First-principles data

Calculations on ordered CdS₀.₅Se₀.₅ [P3m1] with Stillinger-Weber (force field) yield a shear modulus (Hill average) of 35.97 GPa, a Young's modulus (Hill average) of 89.22 GPa, an elastic constant C11 of 107.1 GPa, an elastic constant C12 of 34.42 GPa, an elastic constant C13 of 30.06 GPa and an elastic constant C33 of 111.5 GPa. With PET-OMat-S (machine-learned potential), we obtain for ZnCd4SSe2Te2 [Cm] a shear modulus (Hill average) of 16.59 GPa, a Young's modulus (Hill average) of 44.08 GPa, a highest zone-centre vibration of the computed cell of 264.9 cm⁻¹, an energy of mixing from Zn5SSe2Te2 and Cd5SSe2Te2 in the Cm structure of 7.920 meV/atom, a Poisson's ratio (Hill average) of 0.328 and a longitudinal speed of sound in a polycrystal of 3.497 km/s. With PBE+D3(BJ), we obtain for zinc-blende GaSb [F-43m] (remark: doubtful) a shear modulus (Hill average) of 26.45 GPa, a Young's modulus (Hill average) of 67.37 GPa, an elastic constant C11 of 76.68 GPa, an elastic constant C12 of 36.11 GPa, an elastic constant C44 of 31.58 GPa and a Poisson's ratio (Hill average) of 0.274. As measured, it has a shear modulus of 34.2 GPa (isotropic average of measured elastic constants), a Young's modulus of 88 GPa (zincblende, isotropic polycrystal average), a C11 of 88 GPa, a C12 of 40.33 GPa (single crystal, 293 K, ultrasonic), a C44 of 43.3 GPa (zincblende, single crystal) and a Poisson's ratio of 0.248 (isotropic average of measured elastic constants). Calculations on intermetallic Ti₃MoAl₈ [Imm2] with PET-OMat-S (machine-learned potential) yield a shear modulus (Hill average) of 62.28 GPa, a Young's modulus (Hill average) of 157.7 GPa and a Poisson's ratio (Hill average) of 0.266. With SevenNet-0 (machine-learned potential), we obtain for Na6Li2HfO6 [P1] a shear modulus (Hill average) of 33.93 GPa, a Young's modulus (Hill average) of 85.96 GPa, a highest zone-centre vibration of the computed cell of 598.7 cm⁻¹, a Poisson's ratio (Hill average) of 0.267, a longitudinal speed of sound in a polycrystal of 5.315 km/s and a transverse speed of sound in a polycrystal of 2.997 km/s. With MACE-MPA-0 (machine-learned potential), we obtain for ordered In₀.₄Ga₀.₂Al₀.₄As [R3m] a shear modulus (Hill average) of 25.82 GPa, a Young's modulus (Hill average) of 68.03 GPa, an elastic constant C11 of 104.6 GPa, an elastic constant C12 of 43.65 GPa, an elastic constant C13 of 35.78 GPa and an elastic constant C33 of 118.5 GPa. With MACE-MPA-0 (machine-learned potential), we obtain for Ta₃SeS₃ [Cm] a shear modulus (Hill average) of 61.07 GPa, a Young's modulus (Hill average) of 155.9 GPa and a highest zone-centre vibration of the computed cell of 363.6 cm⁻¹. Calculations on ScAl₂InO₆ (scandium aluminum indium oxide) [Cm] with MACE-MPA-0 (machine-learned potential) yield a shear modulus (Hill average) of 56.95 GPa, a Young's modulus (Hill average) of 152.2 GPa, a highest zone-centre vibration of the computed cell of 739.5 cm⁻¹, an energy of mixing from ScAl3O6 and ScIn3O6 in the Cm structure of 33.92 meV/atom, a Poisson's ratio (Hill average) of 0.336 and a longitudinal speed of sound in a polycrystal of 7.139 km/s. With PET-MAD-S 1.6 (machine-learned potential), we obtain for ordered Hf₀.₅Zr₀.₅H₂ [C2/m] (remark: doubtful: it relaxed to a cell whose proportions differ from the given one's by over 8%) a shear modulus (Hill average) of 25.01 GPa, a Young's modulus (Hill average) of 69.51 GPa, a Poisson's ratio (Hill average) of 0.390, a longitudinal speed of sound in a polycrystal of 4.051 km/s, a transverse speed of sound in a polycrystal of 1.723 km/s and an elastic Debye temperature of 278.9 K. Calculations on MnFeNi2 [I-4m2] with SevenNet-l3i5 (machine-learned potential) yield a shear modulus (Hill average) of 65.31 GPa, a Young's modulus (Hill average) of 176.0 GPa, an elastic constant C11 of 237.0 GPa, an elastic constant C12 of 184.8 GPa, an elastic constant C13 of 168.3 GPa and an elastic constant C33 of 220.5 GPa. Calculations on CdLi₂SiGe₂ [R3m] with PET-OMat-S (machine-learned potential) yield a shear modulus (Hill average) of 22.75 GPa, a Young's modulus (Hill average) of 58.62 GPa, an elastic constant C11 of 76.40 GPa, an elastic constant C12 of 40.20 GPa, an elastic constant C13 of 23.72 GPa and an elastic constant C33 of 88.03 GPa. With Stillinger-Weber (force field), we obtain for Hg₂Zn₇S₃Te₆ [Cm] a shear modulus (Hill average) of 25.90 GPa, a Young's modulus (Hill average) of 69.08 GPa, a highest zone-centre vibration of the computed cell of 403.2 cm⁻¹, an energy of mixing from Hg3STe2 and Zn3STe2 in the P3m1 structure of 4.100 meV/atom, a Poisson's ratio (Hill average) of 0.333 and a longitudinal speed of sound in a polycrystal of 4.160 km/s. Calculations on intermetallic Ti₂TaW₃ [P3m1] with EAM (force field) yield a shear modulus (Hill average) of 85.88 GPa, a Young's modulus (Hill average) of 223.0 GPa, an elastic constant C11 of 319.5 GPa, an elastic constant C12 of 123.5 GPa, an elastic constant C13 of 107.6 GPa and an elastic constant C33 of 343.4 GPa. Calculations on Sn2SiGeO8 [P1] with MACE-MPA-0+D3(BJ) (machine-learned potential) yield a shear modulus (Hill average) of 23.30 GPa, a Young's modulus (Hill average) of 53.64 GPa, a highest zone-centre vibration of the computed cell of 969.9 cm⁻¹, a Poisson's ratio (Hill average) of 0.151, a longitudinal speed of sound in a polycrystal of 3.623 km/s and a transverse speed of sound in a polycrystal of 2.322 km/s. Calculations on Na₂CeYSe₄ (sodium cerium yttrium selenide) [C2/m] with SevenNet-0+D3(BJ) (machine-learned potential) yield a shear modulus (Hill average) of 21.94 GPa and a Young's modulus (Hill average) of 55.80 GPa. With PET-OMat-S (machine-learned potential), we obtain for intermetallic Fe₃Co [Pmma] a shear modulus (Hill average) of 89.15 GPa and a Young's modulus (Hill average) of 224.6 GPa.